Computed values

At the r2SCAN+U level, the nickel oxide NiO2 [I41/amd] shows a maximum magnetic moment on an individual atom of 0.82 Bohr magnetons, a magnetic polarization J of 0.00 T, a magnitude of the spin polarisation of the Fermi-level density of states of 100 % and an energy change from FM to the most stable non-FM ordering of 57 meV per magnetic atom.
According to r2SCAN+rVV10, Bi15TcO8Se16 [P4mm] (remark: the magnetic order is undecided) has a maximum magnetic moment on an individual atom of 2.19 Bohr magnetons and a magnetic polarization J of 0.05 T.
At the r2SCAN+rVV10 level, the cesium fluoride Cs2F [P63/mmc] (remark: the magnetic order is undecided) shows a maximum magnetic moment on an individual atom of 0.01 Bohr magnetons, a magnetic polarization J of 0.01 T and a magnitude of the spin polarisation of the Fermi-level density of states of 4 %.
At the r²SCAN level, Rh [P4132] (remark: the magnetic order is undecided) shows a maximum magnetic moment on an individual atom of 0.35 Bohr magnetons, a magnetic polarization J of 0.24 T, a magnitude of the spin polarisation of the Fermi-level density of states of 22 % and an energy change from FM to the most stable non-FM ordering of 1 meV per magnetic atom.
According to r²SCAN, Ba8Sr7Ca8GdTaMo7O48 [P1] (remark: the magnetic order is undecided) has a maximum magnetic moment on an individual atom of 6.90 Bohr magnetons, a magnetic polarization J of 0.07 T and an energy change from FM to the most stable non-FM ordering of 0.0 meV per magnetic atom.
According to r²SCAN, the Y-Ni compound Y3Ni [Cmcm] has a maximum magnetic moment on an individual atom of 0.13 Bohr magnetons, a magnetic polarization J of 0.13 T, a magnitude of the spin polarisation of the Fermi-level density of states of 18 % and an energy change from FM to the most stable non-FM ordering of 18 meV per magnetic atom.
According to r²SCAN, Mn2SbTe [I-42d] has a maximum magnetic moment on an individual atom of 4.31 Bohr magnetons, a magnetic polarization J of 0.85 T, a magnitude of the spin polarisation of the Fermi-level density of states of 100 % and an energy change from FM to the most stable non-FM ordering of 26 meV per magnetic atom.
According to r²SCAN, CuGaAl2Si2O10 [Pca21] has a maximum magnetic moment on an individual atom of 1.09 Bohr magnetons, a magnetic polarization J of 0.00 T and an energy change from FM to the most stable non-FM ordering of -21 meV per magnetic atom.
At the r²SCAN level, the neodymium cobalt silicide NdCo9Si4 [I4/mcm] (remark: 4f moments left out) shows a maximum magnetic moment on an individual atom of 1.65 Bohr magnetons, a magnetic polarization J of 0.69 T, a magnitude of the spin polarisation of the Fermi-level density of states of 47 % and an energy change from FM to the most stable non-FM ordering of 20 meV per magnetic atom. As measured, it has a saturation moment per atom of 0.251 μB (2 K, magnetisation at 6 T).
At the r2SCAN+U level, AgCu5Ge5BO18 [P1] shows a maximum magnetic moment on an individual atom of 0.69 Bohr magnetons, a magnetic polarization J of 0.00 T and an energy change from FM to the most stable non-FM ordering of -21.9 meV per magnetic atom.
At the r2SCAN+rVV10 level, the sodium vanadium chloride Na2VCl6 [R-3] shows a maximum magnetic moment on an individual atom of 0.95 Bohr magnetons, a magnetic polarization J of 0.06 T and an energy change from FM to the most stable non-FM ordering of 1 meV per magnetic atom.
According to r²SCAN, the thallium gadolinium selenide TlGdSe2 [P63/mmc] has a maximum magnetic moment on an individual atom of 6.99 Bohr magnetons, a magnetic polarization J of 0.00 T and an energy change from FM to the most stable non-FM ordering of -3 meV per magnetic atom.
According to GGA-PBEsol, the calcium lanthanum germanide Ca2La3Ge3 [P63/mcm] (remark: the magnetic order is undecided) has a maximum magnetic moment on an individual atom of 0.06 Bohr magnetons, a magnetic polarization J of 0.03 T and a magnitude of the spin polarisation of the Fermi-level density of states of 12 %.
At the r²SCAN level, SrLa3Mn2Ta2O12 [P1] shows a maximum magnetic moment on an individual atom of 4.12 Bohr magnetons, a magnetic polarization J of 0.40 T and an energy change from FM to the most stable non-FM ordering of 12 meV per magnetic atom.
According to r2SCAN+rVV10, Ag8Cd3MnSn4Te12S4 [Pm] has a maximum magnetic moment on an individual atom of 4.18 Bohr magnetons, a magnetic polarization J of 0.00 T and an energy change from FM to the most stable non-FM ordering of -9 meV per magnetic atom.
At the r²SCAN level, U2CN2 [P-3m1] shows a maximum magnetic moment on an individual atom of 0.89 Bohr magnetons, a magnetic polarization J of 0.34 T, a magnitude of the spin polarisation of the Fermi-level density of states of 100 % and an energy change from FM to the most stable non-FM ordering of 46 meV per magnetic atom.
According to r2SCAN+U, Ni3Si4O12 [P-1] has a maximum magnetic moment on an individual atom of 1.73 Bohr magnetons, a magnetic polarization J of 0.00 T and an energy change from FM to the most stable non-FM ordering of -12 meV per magnetic atom.
According to r²SCAN, the zinc titanium oxide ZnTi2O4 [R3m] has a maximum magnetic moment on an individual atom of 0.63 Bohr magnetons, a magnetic polarization J of 0.00 T, a magnitude of the spin polarisation of the Fermi-level density of states of 0.00 % and an energy change from FM to the most stable non-FM ordering of -9 meV per magnetic atom.
At the r2SCAN+U level, the bismuth nickel oxide Bi2NiO6 [P-31m] shows a maximum magnetic moment on an individual atom of 1.74 Bohr magnetons, a magnetic polarization J of 0.00 T and an energy change from FM to the most stable non-FM ordering of -7 meV per magnetic atom.
At the r²SCAN level, CaFe3C [Pm-3m] shows a maximum magnetic moment on an individual atom of 2.34 Bohr magnetons, a magnetic polarization J of 0.00 T, a magnitude of the spin polarisation of the Fermi-level density of states of 0.00 % and an energy change from FM to the most stable non-FM ordering of -23 meV per magnetic atom.
According to r²SCAN, the lead titanium technetium oxide Pb12Ti11TcO36 [P4mm] has a maximum magnetic moment on an individual atom of 1.49 Bohr magnetons, a magnetic polarization J of 0.00 T and an energy change from FM to the most stable non-FM ordering of -6 meV per magnetic atom.
According to r²SCAN, the Ta-Co-Ni compound TaCoNi2 [I4/mmm] has a maximum magnetic moment on an individual atom of 1.28 Bohr magnetons, a magnetic polarization J of 0.00 T, a magnitude of the spin polarisation of the Fermi-level density of states of 0.00 % and an energy change from FM to the most stable non-FM ordering of -35 meV per magnetic atom.
According to r²SCAN, the tantalum vanadium tungsten sulfide Ta6V13WS38 [P-3] (remark: the magnetic order is undecided) has a maximum magnetic moment on an individual atom of 1.49 Bohr magnetons, a magnetic polarization J of 0.00 T and a magnitude of the spin polarisation of the Fermi-level density of states of 0.00 %.
At the r²SCAN level, the potassium cobalt tantalum nitride K3Co2TaN4 [P-1] shows a maximum magnetic moment on an individual atom of 1.50 Bohr magnetons, a magnetic polarization J of 0.00 T and an energy change from FM to the most stable non-FM ordering of -56 meV per magnetic atom.
According to r2SCAN+U, the beryllium cobalt oxide BeCo23O24 [P1] (remark: the magnetic order is undecided) has a maximum magnetic moment on an individual atom of 2.47 Bohr magnetons, a magnetic polarization J of 0.06 T and an energy change from FM to the most stable non-FM ordering of -56 meV per magnetic atom.
According to r²SCAN, GeIr2O6 [Cmmm] has a maximum magnetic moment on an individual atom of 0.37 Bohr magnetons, a magnetic polarization J of 0.00 T, a magnitude of the spin polarisation of the Fermi-level density of states of 0.00 % and an energy change from FM to the most stable non-FM ordering of -6 meV per magnetic atom.
According to r²SCAN, the strontium iridium oxide Sr3Ir2O9 [R-3] has a maximum magnetic moment on an individual atom of 0.94 Bohr magnetons, a magnetic polarization J of 0.00 T and an energy change from FM to the most stable non-FM ordering of -82.7 meV per magnetic atom.
At the r²SCAN level, the barium lanthanum aluminum nitride BaLa9Al2N8 [P4mm] (remark: the magnetic order is undecided) shows a maximum magnetic moment on an individual atom of 0.10 Bohr magnetons, a magnetic polarization J of 0.03 T and a magnitude of the spin polarisation of the Fermi-level density of states of 0.00 %.
At the r²SCAN level, the magnesium tantalum carbide Mg6Ta10C15 [Im-3m] (remark: the magnetic order is undecided) shows a maximum magnetic moment on an individual atom of 0.02 Bohr magnetons, a magnetic polarization J of 0.03 T and a magnitude of the spin polarisation of the Fermi-level density of states of 5 %.
At the r²SCAN level, the Ru-Mn-In compound Ru2MnIn [Fm-3m] shows a maximum magnetic moment on an individual atom of 3.43 Bohr magnetons, a magnetic polarization J of 0.00 T, a magnitude of the spin polarisation of the Fermi-level density of states of 0.00 % and an energy change from FM to the most stable non-FM ordering of -32 meV per magnetic atom.
According to r2SCAN+rVV10, the bismuth molybdenum oxide Bi12MoO20 [I23] has a maximum magnetic moment on an individual atom of 0.78 Bohr magnetons, a magnetic polarization J of 0.00 T and an energy change from FM to the most stable non-FM ordering of -6 meV per magnetic atom.
At the r²SCAN level, the Nb-Co-Ga compound Nb6CoGa3 [Amm2] shows a maximum magnetic moment on an individual atom of 1.43 Bohr magnetons, a magnetic polarization J of 0.00 T, a magnitude of the spin polarisation of the Fermi-level density of states of 0.00 % and an energy change from FM to the most stable non-FM ordering of -27 meV per magnetic atom.